Calculated properties

- In3Ga5Se5S3 (space group P3m1), +1.5% biaxial strain in the (0001) plane, other dimensions held: HSE06+D3(BJ) theoretical smallest direct gap 1.361 eV, energy relative to the unstrained cell 4.183 meV/atom, mean in-plane stress, positive in tension 1.789 GPa
- B3N2P (space group Imm2), +3.6% biaxial strain in the (100) plane, other dimensions held: r2SCANh theoretical smallest direct gap 1.246 eV
- LuAgO₂ (space group P6₃/mmc): HSE06 volume 15.8 Å³/atom
- cesium iodate (CsIO₃) (space group R3m): r2SCAN (remark: doubtful: two programs disagree under PBEsol) theoretical smallest direct gap 3.457 eV; vs experiment: band gap 4.2 eV (powder)
- CsMg₂Hg₂As₃ (space group Pmmm): HSE06 theoretical smallest direct gap 0.641 eV
- TiSiC₂ (space group P3m1), pressurized to 6 GPa: HSE06 change in volume -2.903 %
- Sr₃PbO₄ (space group Amm2): vdW-DF2 energy of formation -2.72 eV/atom
- GaAlB₂As₄ (space group Cm): PET-MAD-S 1.6 (machine-learned potential) lowest optical phonon at the zone centre (negative if imaginary) 86.03 cm⁻¹
- ScIr₂CuB₂ (space group Cmmm): PET-OMat-S (machine-learned potential) energy of formation -0.42 eV/atom
- PdAuIn₂ (space group P-3m1), (0001) biaxial strain, ε = +1.5%: LDA density of states within about 0.2 eV of the Fermi level 0.415 states/eV per atom, mean Fermi velocity 9.284 10⁵ m/s, energy relative to the unstrained cell 4.522 meV/atom, mean in-plane stress, positive in tension 2.449 GPa
- CdHgZnS₃ (space group Pmm2): Stillinger-Weber (force field) lowest optical phonon at the zone centre (negative if imaginary) 43.18 cm⁻¹
- nickel germanide (NiGe) (space group Pmmn), constrained to the NiSi lattice: r2SCAN density of states within about 0.2 eV of the Fermi level 0.254 states/eV per atom, mean Fermi velocity 6.742 10⁵ m/s